First-principles data

Task: estimate the r2SCAN result for rhombohedral Al₆Ba₄O₁₄ [R3m].
Answer: G 35 GPa and modulus of elasticity 92 GPa

Task: estimate the r2SCAN result for MgZnAl2As2Te2 [P-421m].
Answer: G 26 GPa and modulus of elasticity 68 GPa

Q: What does r²SCAN+U+rVV10 give for rhombohedral Cs₂Cu₃O₄ [R-3m]?
A: The G is 17 GPa and the modulus of elasticity is 46 GPa.

Q: What does r2SCAN give for MgTa2N4 [Fd-3m]?
A: The G is 118 GPa and the modulus of elasticity is 300 GPa.

Task: estimate the PBEsol result for cubic IrTa₃ [Pm-3n].
Answer: G 133 GPa and modulus of elasticity 341 GPa

Task: estimate the r2SCAN result for Sr2OF2 [P-3m1].
Answer: G 35 GPa and modulus of elasticity 92 GPa

Task: estimate the r²SCAN+rVV10 result for monoclinic CaO₆V₂ [C2/m].
Answer: G 28 GPa and modulus of elasticity 67 GPa

Task: estimate the r2SCAN result for monoclinic BaBi₂S₄ [C2/c].
Answer: G 7 GPa and modulus of elasticity 19 GPa

Task: estimate the r²SCAN+rVV10 result for rhombohedral CuK₃S₂ [R-3c].
Answer: G 9 GPa and modulus of elasticity 25 GPa

Q: What does r2SCAN give for monoclinic CaGa₂Nd₂O₇ [Cc]?
A: The G is 74 GPa and the modulus of elasticity is 192 GPa.

Task: estimate the PBEsol result for AgIn26As26I [R3m].
Answer: G 25 GPa and modulus of elasticity 64 GPa

Q: What does r2SCAN give for SnNbS2 [P63/mmc]?
A: The G is 33 GPa and the modulus of elasticity is 87 GPa.

Q: What does r2SCAN give for monoclinic C₃N₆Y₂ [C2/m]?
A: The G is 20 GPa and the modulus of elasticity is 54 GPa.

Q: What does r²SCAN+U give for LiVO3 [C2/c]?
A: The G is 15 GPa and the modulus of elasticity is 37 GPa.

Task: estimate the r2SCAN result for AuGaO2 [R-3m].
Answer: G 60 GPa and modulus of elasticity 162 GPa

Task: estimate the r2SCAN result for Ca3Mg3Al10Te20 [R3].
Answer: G 15 GPa and modulus of elasticity 36 GPa

Task: estimate the r2SCAN result for V2O5 [Cc].
Answer: G 25 GPa and modulus of elasticity 60 GPa

Q: What does r²SCAN+rVV10 give for Zn2Ge3As2Te [P-4m2]?
A: The G is 38 GPa and the modulus of elasticity is 96 GPa.

Q: What does r²SCAN+rVV10 give for triclinic ordered Cu₃Mg₁.₂Cd₀.₈SbO₆ [P-1]?
A: The G is 43 GPa and the modulus of elasticity is 113 GPa.

Q: What does r2SCAN give for tetragonal Al₁₃Hf₂NaSiTa₂ [P4/nmm]?
A: The G is 83 GPa and the modulus of elasticity is 195 GPa.

Task: estimate the r2SCAN result for ZnAl6SiP8 [P3m1].
Answer: G 50 GPa and modulus of elasticity 127 GPa

Task: estimate the r²SCAN+rVV10 result for tetragonal BaLaOSSnY [P4/nmm].
Answer: G 33 GPa and modulus of elasticity 83 GPa

Q: What does r2SCAN give for tetragonal Mo5Si3 [I4/mcm]?
A: The G is 131 GPa and the modulus of elasticity is 337 GPa.
Experiment gives it a shear modulus of 126 GPa (single crystal, average of single-crystal elastic constants) and a Young's modulus of 323 GPa (single crystal, average of single-crystal elastic constants).

Task: estimate the r2SCAN result for Mg2CoIr5B2 [P4/mbm].
Answer: G 107 GPa and modulus of elasticity 280 GPa

Q: What does r2SCAN give for monoclinic GaLiO₃Sr [Cc]?
A: The G is 28 GPa and the modulus of elasticity is 73 GPa.

Q: What does r²SCAN+rVV10 give for orthorhombic CuLiP₄Rb₄Sc₂ [I222]?
A: The G is 16 GPa and the modulus of elasticity is 41 GPa.

Q: What does r2SCAN give for tetragonal BaLa₂Mn₂O₇ [I4/mmm]?
A: The G is 78 GPa and the modulus of elasticity is 201 GPa.

Q: What does r²SCAN+U give for monoclinic CdO₃V [P2₁/c]?
A: The G is 94 GPa and the modulus of elasticity is 244 GPa.

Q: What does r2SCAN give for triclinic Al₃O₇Ta [P-1]?
A: The G is 123 GPa and the modulus of elasticity is 313 GPa.

Task: estimate the r2SCAN result for NdTa3O9 [P21/m].
Answer: G 93 GPa and modulus of elasticity 231 GPa

Task: estimate the r2SCAN result for Bi3Ga5O12 [P1].
Answer: G 53 GPa and modulus of elasticity 134 GPa

Task: estimate the r2SCAN result for monoclinic C₃Hf₂N₂TiZr₂ [C2/m].
Answer: G 192 GPa and modulus of elasticity 459 GPa